Calculated properties

r2SCAN predicts that Zr6ZnAg (Pm-3) has a calculated electronic band gap of 0.00 eV.
HSE06 gives In2NP (P3m1) (-0.75% (0001) biaxial strain) a calculated electronic band gap of 0.00 eV.
HSE06 predicts that MgSc2Ga (P4/mmm) has a calculated electronic band gap of 0.00 eV.
PBEsol gives Ba2OsH6 (Fm-3m) a calculated electronic band gap of 1.88 eV.
r2SCAN predicts that beta1-Cu3Al (+2% biaxial strain in (111), no Poisson relaxation) has a calculated electronic band gap of 0.00 eV.
HSEsol+SOC predicts that Sn3S3Se2Te (P3m1) has a calculated electronic band gap of 0.00 eV.
HSE12s gives GaAlAs2 (R3m) a calculated electronic band gap of 1.96 eV.
Experiment gives MgSnN2 (alloy, Fm-3m) a band gap of 2.3 eV. HLE16 predicts that MgSnN2 (I-42d) has a calculated electronic band gap of 1.82 eV.
optB88-vdW predicts that Ti5Cd (P2/m) has a calculated electronic band gap of 0.00 eV.
vdW-DF2 gives Ca2HgZnTe4 (R3m) a calculated electronic band gap of 0.21 eV.
LDA gives Nb6RhPt (Pm-3) a calculated electronic band gap of 0.00 eV.
optB86b-vdW predicts that ScGaO3 (C2/m) has a calculated electronic band gap of 2.52 eV.
SCAN+rVV10 predicts that TiNiCuAl (F-43m) (+0.5% biaxial strain in the (001) plane) has a calculated electronic band gap of 0.00 eV.
LC-ωPBE gives TiSi3C4 (P3m1) a calculated electronic band gap of 6.17 eV.
r2SCAN+SOC gives InB4Sb5 (Imm2) a calculated electronic band gap of 0.00 eV.
HISS predicts that Rh2IrSb (I4/mmm) (cell parameters taken from Rh2CoSb) has a calculated electronic band gap of 0.00 eV.
r2SCAN+D4 gives SrMg2P2O8 (P-3) a calculated electronic band gap of 5.58 eV.
GW (G₀W₀@PBEsol) predicts that Na4BaAs2 (R-3m) has a calculated electronic band gap of 1.21 eV.
vdW-DF-cx predicts that La4N2O3 (C2/m) has a calculated electronic band gap of 1.62 eV.
HSE06+D3(BJ) gives In3Ga3SSe5 (Cm) a calculated electronic band gap of 1.52 eV.
PBEsol predicts that Rh5Zn (P4/mmm) (+2.4% biaxial strain in the (001) plane) has a calculated electronic band gap of 0.00 eV.
AM05 predicts that Mg4ZnS5 (R3m) has a calculated electronic band gap of 2.71 eV.
HSE06 gives GaAlN2 (C2/m) (cell parameters taken from ScAlN2) a calculated electronic band gap of 3.02 eV.
N12-SX predicts that Zn2SnSiO6 (R3) has a calculated electronic band gap of 4.24 eV.